Calculated properties

1. tetragonal copper gallium aluminum telluride Cu2GaAlTe4 (space group I-4, no. 82): HSE06 theoretical least direct gap 1.71 eV [experimental value: Cu2GaAlTe4 (alloy, I-42d): band gap 1.42 eV (nanostructure)]
2. Cu2HgSiTeS3 (space group Cm): HSE06 theoretical least direct gap 1.34 eV, theoretical band gap with spin-orbit coupling 1.24 eV, density 5.58 g/cm³, energy above competing phases 82 meV/atom
3. tetragonal Zn2AlSiPSe4 (space group I-4, no. 82): HSE06 theoretical least direct gap 2.52 eV, theoretical band gap with spin-orbit coupling 2.44 eV
4. trigonal Si2C2O3F6 (space group P321, no. 150): HSE06 theoretical least direct gap 8.06 eV
5. monoclinic indium aluminum arsenide InAl2As3 (space group Cc, no. 9): HSE06+D3 theoretical least direct gap 2.26 eV, theoretical band gap with spin-orbit coupling 1.94 eV, density 4.60 g/cm³, energy above competing phases 3 meV/atom
6. monoclinic KAgZrSeS2 (space group P21/m, no. 11): r2SCAN theoretical least direct gap 0.69 eV
7. monoclinic BiScSiO5 (space group P21/c, no. 14): HSE06 theoretical least direct gap 5.29 eV, theoretical band gap with spin-orbit coupling 4.68 eV
8. orthorhombic SnB2O4 (space group Pbcn, no. 60): HSE06 theoretical least direct gap 3.34 eV
9. rhombohedral LaYI2Cl4 (space group R32, no. 155): HSE06 theoretical least direct gap 4.58 eV, density 2.81 g/cm³, energy above competing phases 35 meV/atom
10. orthorhombic barium molybdenum oxide Ba2MoO5 (space group Pnma, no. 62): r2SCAN+U theoretical least direct gap 2.64 eV
11. triclinic Ba3NbVO7(O2) (space group P1, no. 1): HSE06 theoretical least direct gap 5.11 eV, theoretical band gap with spin-orbit coupling 5.10 eV
12. rhombohedral cadmium zinc telluride CdZnTe2 (space group R3m, no. 160): HSE06+D3 theoretical least direct gap 1.79 eV, theoretical band gap with spin-orbit coupling 1.48 eV, density 5.91 g/cm³, energy above competing phases 20 meV/atom